Calculated properties

KInSn2O6 (space group I-42m), at 4 GPa; PBEsol; volume 12.8 Å³/atom
ordered Hf0.5Ti0.5N (space group P4/mmm, No. 123), -0.8% [110] uniaxial strain; r2SCAN; volume 10.6 Å³/atom
ordered In0.5Ga0.5Bi (space group P3m1, No. 156); PBE; volume 36.5 Å³/atom
Fe2Ni2O (space group Cmmm); PBEsol; volume 10.6 Å³/atom
tin fluoride (SnF4) (space group I4/mmm, No. 139), (001)-plane biaxial strain: +1.6%; r2SCAN+D3(BJ); volume 13.2 Å³/atom [experiment: unstrained SnF4 (I4/mmm): volume = 13.01 Å³/atom (diffraction)]
strontium lead zirconium oxide (SrPbZr2O6) (space group Pmm2, No. 25), (010)-plane biaxial strain: +1.6%; MACE-MPA-0 (machine-learned potential); volume 15.4 Å³/atom
cubic CsSnBr3 (space group Pm-3m), -2% uniaxial strain along [110]; PBE+D3(BJ); volume 39.4 Å³/atom
copper magnesium selenide (CuMgSe2) (space group P-6m2, No. 187); PBE+D3(BJ); volume 22.7 Å³/atom
magnesium cadmium zinc oxide (MgCd2Zn3O6) (space group Cm, No. 8), -3% [001] uniaxial strain; MACE-MPA-0 (machine-learned potential); volume 13.7 Å³/atom
ordered Sn0.5Ge0.5 (space group Pmm2, No. 25), -2% [010] uniaxial strain; SevenNet-l3i5 (machine-learned potential); volume 29.0 Å³/atom
intermetallic Re2Cr (space group P-3m1, No. 164), (10-10)-plane biaxial strain: +2.4%; PBEsol; volume 14.1 Å³/atom
ClNPt2 (space group P42, No. 77), (001)-plane biaxial strain: +1.5%; PET-OMat-S (machine-learned potential); volume 21.7 Å³/atom
intermetallic Ni2Cu (space group I4/mmm, No. 139), (001)-plane biaxial strain: +1%; MEAM (force field); volume 11.3 Å³/atom
WMoO6 (space group P4/mmm); PBEsol; volume 13.7 Å³/atom
gallium aluminum phosphide (GaAl2P3) (space group I-4m2, No. 119); LDA; volume 20.1 Å³/atom
L10 CuNi; r2SCAN; volume 10.9 Å³/atom
B2NP (space group Amm2, No. 38), external pressure of 3 GPa; r2SCAN+D4; volume 11.6 Å³/atom
calcium iron selenide (CaFe2Se4) (space group I41/amd, No. 141); MACE-MPA-0 (machine-learned potential) (remark: doubtful: it relaxed to a cell whose proportions differ from the given one's by over 8%); volume 22.2 Å³/atom
MgMnOS (space group Cm, No. 8), +2.4% [100] uniaxial strain; CHGNet 0.3.0 (machine-learned potential); volume 14.5 Å³/atom
lanthanum nickel arsenide (LaNi2As2) (space group P4/nmm, No. 129), (001)-plane biaxial strain: -1.2%; PET-OMat-S (machine-learned potential); volume 17.0 Å³/atom
intermetallic CoNiAl2 (space group P4/mmm, No. 123); LDA; volume 11.1 Å³/atom
Ti (space group Im-3m), at 10 GPa; MACE-MPA-0 (machine-learned potential); volume 15.7 Å³/atom [experiment: Ti (Im-3m) at ambient pressure: volume = 17.68 Å³/atom (298 K, diffraction)]
intermetallic Li2InPb (space group Fm-3m, No. 225); PBEsol; volume 20.1 Å³/atom
strontium titanium oxide (SrTiO3) (space group P4mm, No. 99); SevenNet-l3i5 (machine-learned potential); volume 12.4 Å³/atom [experiment: SrTiO3 (Pm-3m): volume = 11.91 Å³/atom (diffraction)]
intermetallic TaMoCo3Ni3 (space group Pm, No. 6); PBEsol; volume 11.5 Å³/atom
BrCa2ClH2 (space group P4mm, No. 99); PET-MAD-S 1.6+D3(BJ) (machine-learned potential); volume 17.9 Å³/atom
LaNi2P2 (space group I4/mmm); PBE; volume 15.5 Å³/atom [experiment: volume = 15.47 Å³/atom (diffraction)]
GeO6TiZn2 (space group R3, No. 146); PBE; volume 10.5 Å³/atom
laitakarite (Bi4Se3) (space group R-3m), -0.8% biaxial strain in the (0001) plane; PET-OMAD-S+D3(BJ) (machine-learned potential); volume 27.9 Å³/atom [experiment: unstrained Bi4Se3 (R-3m): volume = 30.08 Å³/atom (diffraction)]
h-BN (space group P63/mmc), +1.5% uniaxial strain along [1-100]; rev-vdW-DF2; volume 9.0 Å³/atom [experiment: unstrained BN (P63/mmc): volume = 9.04 Å³/atom (diffraction)]
bcc In; PBE+D3; volume 27.0 Å³/atom [experiment: In (I4/mmm): volume = 26.02 Å³/atom (diffraction)]
barium niobium antimonide (BaNbSb2) (space group I4/mmm, No. 139); SevenNet-l3i5 (machine-learned potential); volume 30.9 Å³/atom